SnRhTa in P6$_3$/mmc, hexagonal by r²SCAN => E$_f$ -0.29 eV/atom
MgNa$_3$SbO$_5$ in C2/m, monoclinic by r²SCAN => E$_f$ -2.07 eV/atom
AuRbO$_2$ in Cmcm, orthorhombic by r²SCAN => E$_f$ -0.85 eV/atom
Al$_2$Si$_2$O$_7$ in C2/m, monoclinic by r²SCAN => E$_f$ -3.08 eV/atom; vs lab value: Al2Si2O7 (metakaolinite): formation enthalpy -3341 kJ/mol (298 K)
GaMn$_3$ in Pm$\bar{3}$m, cubic by r²SCAN => E$_f$ -0.12 eV/atom
BaZnGe2S6 in P1 by r2SCANh => E$_f$ -1.01 eV/atom
CrFe$_3$O$_6$ in Cmc2$_1$, orthorhombic by r2SCAN+U => E$_f$ -1.81 eV/atom
CrB-type CoZr by r²SCAN => E$_f$ -0.21 eV/atom; vs lab value: CoZr (Pm-3m): formation enthalpy -71.6 kJ/mol (298 K, direct synthesis calorimetry)
Lu3SeSF5 in R3m by r2SCAN+rVV10 => E$_f$ -3.65 eV/atom
V6Ni16Si7 in Fm-3m by r2SCAN+rVV10 => E$_f$ -0.51 eV/atom
FeP$_2$S$_2$ in P2$_1$/c, monoclinic by r²SCAN => E$_f$ -0.24 eV/atom
MnNa$_2$N$_2$ in I$\bar{4}$, tetragonal by r2SCAN+rVV10 => E$_f$ -0.23 eV/atom
LaSI in P21/c by r2SCAN+rVV10 => E$_f$ -2.22 eV/atom
AuFeRb$_2$F$_6$ in C2/m, monoclinic by r2SCAN+U => E$_f$ -2.40 eV/atom
SnNi$_2$Ti$_2$ in P4$_2$/mnm, tetragonal by r²SCAN => E$_f$ -0.50 eV/atom
NaCdAs in P63/mmc by r²SCAN => E$_f$ -0.44 eV/atom